DFT results

With HSE, we obtain for AlLaSrO4 (space group I4mm, No. 107) a calculated smallest valence-to-conduction band separation at the same k-point of 4.77 eV.
With r2SCAN+rVV10, we obtain for HgBaSe2 (space group Pmc21, No. 26) a ΔH_f of -1.36 eV/atom.
With r2SCAN+U, we obtain for Ni3La2O9 (space group R-3m, No. 166) a volume of 12.2 Å³ per atom.
With r2SCAN (on a learned potential's structures, which DFT didn't relax again where its forces were small, with any size correction from that potential's own relaxations), we obtain for LiMgH3 (space group R3c) (ion: Mg, by: vacancy, directions: 1) a Mg vacancy migration barrier of 1.20 eV.
With PET-MAD, by heating in classical dynamics, we obtain for BiLaBa2O6 (space group Fm-3m, No. 225) (temperature: 1600) a temperature of the first symmetry change of the time-averaged structure in molecular dynamics with a universal interatomic potential of 350 K.
With HSEsol, we obtain for SnAlCuSe4 (space group P222, No. 16) a calculated smallest valence-to-conduction band separation at the same k-point of 0.91 eV, a mass density of 5.14 g/cm³ and an energy relative to competing phases of 23 meV per atom.
With r²SCAN, we obtain for RhTc2V (space group Cmcm, No. 63) a volume of 13.9 Å³ per atom.
Calculations on PbV3O10P (space group Pna21, No. 33) with r2SCAN+U yield a volume of 14.7 Å³ per atom.
Calculations on Ni3Co (space group Pnma, No. 62) with r²SCAN yield a largest local moment of 2.00 Bohr magnetons, a net magnetization of 1.11 T, an absolute spin polarisation at the Fermi level of 71 % and an energy gain of the FM state over the most stable alternative spin configuration of 74 meV per magnetic atom. Experimentally, Ni3Co (alloy, Fm-3m) has an ordered moment of 1.9 μB (for Co, neutron diffuse scattering). Experimentally, Ni3Co (Fm-3m) has a saturation moment per atom of 0.9 μB (extrapolated to 0 K and infinite field, magnetic induction).
Calculations on CuTl7F9 (space group C2/m, No. 12) with r²SCAN yield a largest local moment of 0.69 Bohr magnetons, a net magnetization of 0.00 T and an energy gain of the FM state over the most stable alternative spin configuration of -89.1 meV per magnetic atom.
Calculations on Tc3CsTe3 (space group P63/m, No. 176) with GGA-PBEsol (remark: the magnetic order is undecided) yield a magnetic moment per atom of 0.27 μB/atom.
Calculations on Ir2Eu2Si (space group C2/c, No. 15) with r²SCAN yield an incompressibility of 102 GPa.
Calculations on LiCo2BS4 (space group I-4) with r²SCAN yield a largest local moment of 2.22 Bohr magnetons, a net magnetization of 0.00 T and an energy gain of the FM state over the most stable alternative spin configuration of -153 meV per magnetic atom.
With r2SCAN0, we obtain for AlTl2RbF6 (space group Fm-3m, No. 225) a calculated VBM–CBM gap of 6.93 eV.
Calculations on TiFe2Sr3O9 (space group P4/mmm, No. 123) with r²SCAN yield a mass density of 5.46 g/cm³, an energy relative to competing phases of 6 meV per atom, an E_coh of 5.66 eV/atom and a DOS at the Fermi level of 0.08 per eV per atom.
With r2SCAN+D4, we obtain for TiCuLi3S4 (space group P63mc, No. 186) a volume of 18.5 Å³ per atom.
With r²SCAN, we obtain for Ni2TiS4 (space group C2/m) a mass density of 4.32 g/cm³, an energy relative to competing phases of 33 meV per atom, an E_coh of 4.57 eV/atom and a DOS at the Fermi level of 0.09 per eV per atom.
With GGA-PBE, we obtain for LiSr2IO6 (space group Fm-3m) a magnetic moment per atom of 0.00 μB/atom.
Calculations on Fe3Li3SbO8 (space group C2/m, No. 12) with r2SCAN+U (U by linear response) yield a r²SCAN+U bandgap E_g (U from r²SCAN linear response, no V) of 2.43 eV.
Calculations on CmAsTe (space group I4/mmm) with r2SCAN+rVV10 yield a shear modulus μ of 38 GPa and a tensile modulus of 97 GPa.
With r2SCAN+rVV10, harmonic, we obtain for AuKO2 (space group Cmcm, No. 63) a min ω_opt(Γ) (r2SCAN, < 0 if imaginary) of 71 1/cm, a r2SCAN maximum zone-center phonon frequency without the nonanalytic correction of 614 1/cm, a lowest r2SCAN vibrational frequency among modes that double the unit cell (negative for an imaginary mode) of 18 1/cm, a r²SCAN minimum phonon frequency (negative if imaginary, otherwise set to 0) of 0 1/cm, a highest lattice vibrational frequency from the r2SCAN meta-GGA of 690 1/cm and an average phonon frequency (r2SCAN) of 293 1/cm.
Calculations on NiAs-type CrSb (space group P63/mmc) with GGA-PBE yield a calculated VBM–CBM gap of 0.00 eV. In experiments on CrSb (P63/mmc), the band gap is 0 eV (metallic, no gap).
With r2SCAN+U, we obtain for NiNaO2 (space group P2/c, No. 13) a magnetic moment per atom of 0.00 μB/atom.
Calculations on Pd3Ru3Ta2 (space group Pmmm, No. 47) with r²SCAN yield a mass density of 13.84 g/cm³, an energy relative to competing phases of 52 meV per atom, an E_coh of 6.21 eV/atom and a DOS at the Fermi level of 0.61 per eV per atom.